Computed values

r2SCAN gives TaMnAl (Cmcm, #63) a shear modulus μ of 114 GPa and a Young's modulus of elasticity of 271 GPa.
r2SCAN+rVV10 gives an AgCd2InS4(001) slab (Cm, #8) an E_surf of 0.5 J m-2.
RPBE gives YPd5Sn (P4/mmm, #123) an O adsorption energy (RPBE) of 1.45 eV, a ΔE_ads(OH) at the RPBE level of 0.23 eV and a RPBE ΔΔE_ads (O − OH) of 1.22 eV.
HSE06 gives Ca3Ga2Si3O12 garnet a computed VBM–CBM gap of 6.4 eV.
r2SCAN gives Rh2VSn (I4/mmm, #139) a formation energy from the elements of -0.5 eV per atom.
r2SCAN predicts that AlTi2V2N3 (P63/mmc) has a volume per atom of 11 A^3/atom.
r2SCAN gives MnPt15Se16 (Fmm2) a net magnetic moment μ of 0.0 μB/atom.
r2SCAN gives CuIn3As2Se2 (P-4m2, #115) an incompressibility of 59 GPa.
PBEsol predicts that Pr2Ni3Ga (R-3m, #166) has an incompressibility of 108 GPa.
r2SCAN predicts that a Ta5W3(113) slab (P4/mmm, #123) has an E_surf of 3.2 J m-2.
r2SCAN predicts that an YNi6Ge4(01-12) slab (R-3m, #166) has an E_surf of 1.2 J m-2.
r2SCAN gives Ni2Ga3 (P-3m1, #164) a shear modulus μ of 77 GPa and a Young's modulus of elasticity of 196 GPa.
r2SCAN predicts that Sr7AgPd24O32 (Im-3, #204) has a volume per atom of 12 A^3/atom.
r2SCAN predicts that LiZnN (F-43m) has a computed VBM–CBM gap of 1.1 eV. In experiments on LiZnN (F-43m), the band gap is 1.91 eV (at an unstated temperature).
r2SCAN gives Rh2ZnGe (Fm-3m) a shear modulus μ of 67 GPa and a Young's modulus of elasticity of 181 GPa.
r2SCAN gives a CuIn5Se4S4(310) slab (F-43m, #216) (remark: perhaps lowered by a distortion) an E_surf of 0.3 J m-2.
r2SCAN predicts that Ta2Be (I4/mcm) has a minimum anti-site pair energy of 2.74 eV.
r2SCAN gives Pd4Ge (P-1, #2) a shear modulus μ of 36 GPa and a Young's modulus of elasticity of 101 GPa.
r2SCAN gives Sc16MnAl47 (I4/mmm, #139) a D_calc of 3.10 g/cm^3, a ΔE vs. competing phases of 5 meV per atom, a cohesive energy E_c of 4.17 eV per atom and a DOS at E_F of 0.32 per eV per atom.
r2SCAN predicts that Sr2RhZn (R3m, #160) has a D_calc of 4.38 g/cm^3, a ΔE vs. competing phases of -48 meV per atom, a cohesive energy E_c of 2.99 eV per atom and a DOS at E_F of 0.80 per eV per atom.
B3LYP gives CaCd15Se16 (Im-3m, #229) a computed VBM–CBM gap of 0.5 eV.
r2SCAN+rVV10 predicts that α-NaOH (Cmcm) has a volume per atom of 10 A^3/atom. As measured, NaOH (P21/m) has a volume of 10.98 Å³/atom (diffraction).
HSE06 gives Zn2FeAl3O8 (R-3m, #166) a computed smallest valence-to-conduction band separation at the same k-point of 3.78 eV.
r2SCAN+rVV10 predicts that Li2PoBr6 (P-31m, #162) has a D_calc of 4.62 g/cm^3, a ΔE vs. competing phases of -27 meV per atom and a cohesive energy E_c of 2.69 eV per atom.